Simulation summary

1. HfS3 (P21/m), +3% uniaxial strain along [010]: HSE06+D3 frequency of the lowest Γ-point optical mode (negative values denote imaginary frequencies) 70.17 cm^-1
2. α-vanadium(V) oxide (Pmmn), +3% [010] uniaxial strain: GW (G0W0 from r²SCAN) calculated minimum direct band gap 3.866 eV; vs experiment: unstrained V2O5 (Pmmn): smallest direct gap = 2.3 eV (powder, diffuse reflectance)
3. hexagonal rhodium monoboride: HSE06 DOS near EF (about ±0.2 eV) 0.093 states/eV per atom
4. Cd2Mg2SSe3 (Amm2): r²SCAN-L CBM effective mass 0.18 mₑ
5. TiIr2Ga (P4/mmm): PBEsol DOS near EF (about ±0.2 eV) 0.541 states/eV per atom, mean Fermi velocity ⟨vF⟩ 5.348 10⁵ m/s, polycrystalline shear modulus in the Voigt-Reuss-Hill approximation 97.70 GPa, polycrystalline Young's modulus (Hill) 259.0 GPa, stiffness matrix element C11 414.7 GPa, stiffness matrix element C12 132.3 GPa
6. Ge3S2Se4 (P-3m1): rVV10 (remark: without LO-TO splitting) ω_max(Γ) 340 cm^-1
7. Sr4Pd4SbAs3 (Imm2): r2SCAN heat of formation -1.07 eV per atom
8. AgCuIn2Te4 (I-42m), +2% equibiaxial strain in (001): PBEsol (remark: without LO-TO splitting) ω_max(Γ) 170 cm^-1